First-principles data

According to PBEsol, CdYPd (P-62m) has an elastic tensor component C33 of 96.68 GPa, an elastic tensor component C44 of 35.09 GPa, a Poisson's ratio (Voigt–Reuss–Hill average) of 0.380, a longitudinal wave speed c_L in a polycrystal of 3.929 km/s, a polycrystalline transverse sound velocity of 1.728 km/s and a Θ_D (elastic) of 210.8 K.

At the LDA level, As1 Ga1 In1 P1 (P3m1) (uniaxially strained by -3% along [0001]) shows a min. optical phonon freq. at Γ (imag. as negative) of 48.45 1/cm.

According to PBE, Br6 Cs5 Rb1 (P2/m) (uniaxially strained by -2.4% along [100]) has a calculated direct band gap of 4.219 eV.

According to r2SCAN, Al4 C5 Hf1 Zr1 (R3m) (ε_biax = -3% in the (0001) plane) has an out-of-plane strain normal to (0001) of 1.257 %.

According to r2SCAN, Ba1 S2 Sn1 (P21/c) has a cell volume per atom of 29.7 A^3/atom. Experimentally, it has a volume of 28.57 Å³/atom (diffraction).

At the PBEsol level, Be1 Ca1 O2 (I-42d) shows a ΔH_f of -2.78 eV per atom.

According to PBE, TiTa3Co8 (P-4m2) (on the lattice of TiMo3Co8) has a magnetization M of 0.18 Bohr magnetons per atom.

According to PBE, monoclinic gallium(III) sulfide has a conduction-band effective mass of 0.24 m_e.

According to PET-OMat-S+D3(BJ) (machine-learned potential), Mo1 S4 W1 (P-6m2) (ε_biax = +1.5% in the (0001) plane) has a cell volume per atom of 18.0 A^3/atom.

At the PBEsol level, C1 Si5 (P3m1) shows an elastic tensor component C33 of 266.4 GPa, an elastic tensor component C44 of 55.36 GPa, a Poisson's ratio (Voigt–Reuss–Hill average) of 0.265, a theoretical Vickers hardness (H_v, empirical model) of 8.601 GPa, a longitudinal wave speed c_L in a polycrystal of 8.363 km/s and a polycrystalline transverse sound velocity of 4.728 km/s.

According to PBE, Ga1 In3 Pt2 (P-4m2) (uniaxially strained by +2% along [100]) has an electronic density of states near the Fermi level (within about 0.2 eV) of 0.413 states/eV per atom, an energy relative to the unstrained structure of 1.437 meV per atom and a uniaxial stress (tension positive) of 1.145 GPa.

At the HSE06@PBE level, anti-Ruddlesden-Popper Ca4P2O (ε_biax = +2.25% in the (110) plane) shows a calculated direct band gap of 2.452 eV.